Calculated properties

| Formula | Space group | System | Functional | Remark | Result | lab value |
|---|---|---|---|---|---|---|
| Fe4CoCuNi2 | P4/mmm, no. 123 | 1/1 SL | EAM (force field) | - | B0 136 GPa | - |
| CsCl-type MgAu | - | - | DFT-PBEsol | - | density 10.66 g/cm3; mean nearest-neighbour distance 2.819 Å; lattice parameter along the a axis 3.255 Å; mean nearest-neighbour (NN) distance of gold for a coordination number of 8 2.819 Å | a = 3.259 Å (diffraction) |
| InGaS2 | - | sheet | DFT (LDA) | doubtful | electron affinity 4.76 eV | - |
| TaNbAsP | Pmm2, no. 25 | 1/1 SL | MACE-MPA-0 (machine-learned potential) | - | E_f -0.75 eV per atom | - |
| A15 Nb3Al | Pm-3n | - | PET-MAD-S 1.6 (machine-learned potential) | - | E_f -0.23 eV per atom | formation enthalpy -77 kJ/mol (powder, 298 K, Knudsen effusion vapour pressure) |
| Y2Ir2MgAl | Pmma, no. 51 | 1/1 SL | DFT-PBEsol | - | E_f -0.64 eV per atom | - |
| Co2Sb2PS | Pm, no. 6 | - | DFT-PBEsol | - | mean nearest-neighbour (NN) distance of cobalt for a coordination number of 6 2.369 Å | - |
| strontium dihydride (SrH2) | Fm-3m, no. 225 | - | DFT-HSE06 | - | calculated band gap 1.67 eV | - |